Calculated properties

Si2GeSn (Fmm2), at 2 GPa by PBEsol on HSE06 bands+SOC (remark: doubtful) → isotropically averaged electron mobility μ_e at 300 K 3454 cm²/Vs
ZnTe (F-43m) by PBEsol on HSE06 bands+SOC → isotropically averaged electron mobility μ_e at 300 K 1230 cm²/Vs, electron mobility μ_e in the loading direction at T = 300 K 1230 cm²/Vs, mean electron mobility transverse to the applied stress at 300 K 1230 cm²/Vs, hole mobility at 300 K averaged over x, y and z 143.8 cm²/Vs, longitudinal hole mobility μ_h (along the stress, T = 300 K) 143.8 cm²/Vs, 300 K mobility of holes averaged over directions perpendicular to the stress 143.8 cm²/Vs [expt.: electron mobility = 340 cm²/(V s) (zincblende, 300 K, intrinsic), hole mobility = 100 cm²/(V s) (zinc blende, approximate)]
MgZnO2 (R3m) by PBEsol on HSE06 bands+SOC → isotropically averaged electron mobility μ_e at 300 K 229.8 cm²/Vs, μ_e in the basal plane at 300 K 230.3 cm²/Vs, electron mobility parallel to c at 300 K 229.0 cm²/Vs, average electron mobility in the strained plane at 300 K 229.6 cm²/Vs, cross-plane electron mobility (normal to the strained plane, 300 K) 230.3 cm²/Vs
Ga₂PAs (P3m1), (0001) biaxial strain, ε = -0.5% by PBEsol on HSE06 bands+SOC → isotropically averaged electron mobility μ_e at 300 K 432.3 cm²/Vs, average electron mobility in the strained plane at 300 K 460.7 cm²/Vs, cross-plane electron mobility (normal to the strained plane, 300 K) 375.4 cm²/Vs, hole mobility at 300 K averaged over x, y and z 579.2 cm²/Vs, μ_h (strain-plane average, 300 K) 758.5 cm²/Vs, hole drift mobility perpendicular to the plane of strain (T = 300 K) 220.6 cm²/Vs [expt.: GaP0.5As0.5 (alloy, F-43m): electron mobility = 250 cm²/(V s) (single crystal, film, 1.5e+17 carriers per cm³, 300 K, epitaxial, n-type, Se, Te or Sn doped)]
4H-SnS₂, at a pressure of 3 GPa by PBEsol on HSE06 bands+SOC → isotropically averaged electron mobility μ_e at 300 K 144.2 cm²/Vs, μ_e in the basal plane at 300 K 140.5 cm²/Vs, electron mobility parallel to c at 300 K 151.7 cm²/Vs, hole mobility at 300 K averaged over x, y and z 20.72 cm²/Vs, hole mobility perpendicular to the c axis at 300 K 5.110 cm²/Vs, c-axis hole mobility at 300 K 51.95 cm²/Vs [expt.: SnS2 (P-3m1): electron mobility = 18 cm²/(V s) (Hall mobility, n-type); SnS2 (P-3m1) at ambient pressure: electron mobility = 51.5 cm²/(V s) (295 K, Hall mobility, highest value in a review's table), electron mobility = 50 cm²/(V s) (single crystal)]
Ga₃AlN₄ (P3m1), (0001) biaxial strain, ε = +2.4% by PBEsol on HSE06 bands+SOC → isotropically averaged electron mobility μ_e at 300 K 1299 cm²/Vs, average electron mobility in the strained plane at 300 K 1430 cm²/Vs, cross-plane electron mobility (normal to the strained plane, 300 K) 1039 cm²/Vs, hole mobility at 300 K averaged over x, y and z 100.7 cm²/Vs, μ_h (strain-plane average, 300 K) 51.43 cm²/Vs, hole drift mobility perpendicular to the plane of strain (T = 300 K) 199.3 cm²/Vs [expt.: Al0.25Ga0.75N (alloy, amorphous): electron mobility = 63.1 cm²/(V s) (film, 4.6e+10 carriers per cm³, Hall mobility, undoped, pulsed laser deposited)]
SrCaGe (F4̄3m) by PBEsol on HSE06 bands+SOC → isotropically averaged electron mobility μ_e at 300 K 77.84 cm²/Vs
InGaAlN₃ (P3m1) by PBEsol on HSE06 bands+SOC → isotropically averaged electron mobility μ_e at 300 K 1350 cm²/Vs, μ_e in the basal plane at 300 K 1264 cm²/Vs, electron mobility parallel to c at 300 K 1522 cm²/Vs, electron mobility μ_e in the loading direction at T = 300 K 1522 cm²/Vs, mean electron mobility transverse to the applied stress at 300 K 1264 cm²/Vs, hole mobility at 300 K averaged over x, y and z 30.50 cm²/Vs
Sc₂InYN₄ (P2/m) by PBEsol on HSE06 bands+SOC → isotropically averaged electron mobility μ_e at 300 K 398.8 cm²/Vs, hole mobility at 300 K averaged over x, y and z 123.0 cm²/Vs
InAlN₂ (Pmc2₁), (010) biaxial strain, ε = -0.8% by PBEsol on HSE06 bands+SOC → isotropically averaged electron mobility μ_e at 300 K 705.4 cm²/Vs, average electron mobility in the strained plane at 300 K 664.7 cm²/Vs, cross-plane electron mobility (normal to the strained plane, 300 K) 786.9 cm²/Vs, hole mobility at 300 K averaged over x, y and z 41.88 cm²/Vs, μ_h (strain-plane average, 300 K) 56.60 cm²/Vs, hole drift mobility perpendicular to the plane of strain (T = 300 K) 12.43 cm²/Vs
ScGaAlN₃ (Imm2), (001) biaxial strain, ε = -1% by PBEsol on HSE06 bands+SOC → isotropically averaged electron mobility μ_e at 300 K 177.4 cm²/Vs, average electron mobility in the strained plane at 300 K 128.6 cm²/Vs, cross-plane electron mobility (normal to the strained plane, 300 K) 275.0 cm²/Vs, hole mobility at 300 K averaged over x, y and z 125.9 cm²/Vs, μ_h (strain-plane average, 300 K) 147.3 cm²/Vs, hole drift mobility perpendicular to the plane of strain (T = 300 K) 83.13 cm²/Vs
RuGa2 (Fddd), +1.5% biaxial strain in the (001) plane by PBEsol on HSE06 bands+SOC → isotropically averaged electron mobility μ_e at 300 K 12.36 cm²/Vs, average electron mobility in the strained plane at 300 K 11.06 cm²/Vs, cross-plane electron mobility (normal to the strained plane, 300 K) 14.96 cm²/Vs, hole mobility at 300 K averaged over x, y and z 588.3 cm²/Vs, μ_h (strain-plane average, 300 K) 596.5 cm²/Vs, hole drift mobility perpendicular to the plane of strain (T = 300 K) 572.1 cm²/Vs [expt.: RuGa2 (Fddd): hole mobility = 129 cm²/(V s) (polycrystal, 95% dense, 1.1e+18 carriers per cm³, 300 K, Hall mobility, Hall effect)]